First-principles data

We ran PET-OMAD-S (machine-learned potential) on Al4NPAs2 (R3m) (remark: without LO-TO splitting) and found that its ω_max(Γ) is 681 cm^-1. When a two-dimensional crystal of Sc2Se2Te (strained +3.6% along both in-plane axes) is calculated with MACE-MPA-0+D3(BJ) (machine-learned potential) (remark: without LO-TO splitting), the ω_max(Γ) is 262 cm^-1. We ran GGA-PBE on half-Heusler NiGdSb (remark: without LO-TO splitting) and found that its ω_max(Γ) is 159 cm^-1. We ran GGA-PBEsol on potassium lutetium sulfide (R-3m) ((10-10) biaxial strain, ε = +3%) (remark: without LO-TO splitting) and found that its ω_max(Γ) is 272 cm^-1. Experiment gives unstrained KLuS2 (R-3m) a highest zone-centre phonon of 287 cm⁻¹ (single crystal, 300 K, Raman). When YbC6 (P63/mmc) (biaxially strained by -2.25% in the (0001) plane, cell otherwise fixed) is calculated with PET-OMat-S (machine-learned potential) (remark: without LO-TO splitting), the ω_max(Γ) is 1616 cm^-1. Experimentally, unstrained YbC6 (stage-1 graphite intercalation compound, P63/mmc) has a highest zone-centre phonon of 1515 cm⁻¹ (300 K, micro-Raman). We ran PET-MAD-S 1.6 (machine-learned potential) on LiInO (P4/mmm) (biaxially strained by +1.6% in the (110) plane, cell otherwise fixed) (remark: without LO-TO splitting) and found that its ω_max(Γ) is 365 cm^-1. We ran PET-OMat-S (machine-learned potential) on PbGe4SiN8 (C2/m) (remark: without LO-TO splitting) and found that its ω_max(Γ) is 752 cm^-1. When CaAsO3 (Fm-3m) is calculated with SevenNet-l3i5 (machine-learned potential) (remark: without LO-TO splitting), the ω_max(Γ) is 660 cm^-1.